Formula  Symmetry  Case  Theory  Remark  ω_max(Γ) [cm-1]  measured
KBiTe2  R-3m  (0001) biaxial strain, ε = -0.8%  r²SCAN  without LO-TO splitting  132  -
BiSc2GaN4  C2/m  -  PET-OMAD-S (machine-learned potential)  without LO-TO splitting  612  -
Ge2ScSb3Te4Se4  Cm  -  PET-OMAD-S (machine-learned potential)  without LO-TO splitting  243  -
hexagonal Y2O3  P-3m1  -  DFT-LDA  without LO-TO splitting  521  Y2O3 (Ia-3): highest zone-centre phonon 592 cm⁻¹ (powder, Raman)
BC8 Si  -  -  GGA-PBE  without LO-TO splitting  438  Si (diamond cubic, Fd-3m): highest zone-centre phonon 520.4 cm⁻¹ (Raman spectroscopy)
KCuTiN2  P-4m2  +1% biaxial strain in the (001) plane  DFT-LDA  without LO-TO splitting  548  -
CaGa2Se4  I-4  -  GGA-PBE  without LO-TO splitting  257  -
Te-I  -  -  PBE+D3(BJ)  without LO-TO splitting  127  highest zone-centre phonon 141.1 cm⁻¹ (hexagonal (trigonal) tellurium, Raman)
CdZn3SO3  Pm  +1.5% biaxial strain in the (001) plane, other dimensions held  GGA-PBEsol  without LO-TO splitting  513  -
Hf2ZrTiO8  P-42m  (001) biaxial strain, ε = -1.5%  PET-OMat-S (machine-learned potential)  without LO-TO splitting  735  -
MgNi2O3  P-3m1  -  rigid-ion Morse (force field)  without LO-TO splitting  714  -
GaTaO4  I41/amd  -  GGA-PBEsol  without LO-TO splitting  923  -
ScGa2AlSe6  R3  -  DFT-LDA  without LO-TO splitting  295  -
MgHg2S3  Pmn21  -  PET-OMAD-S (machine-learned potential)  without LO-TO splitting  341  -
Ta2I  C2/m  -  PET-MAD-S 1.6 (machine-learned potential)  without LO-TO splitting  212  -
B2 CuPd  -  ε_biax = +2% in the (001) plane, all other strains zero  AM05  without LO-TO splitting  201  -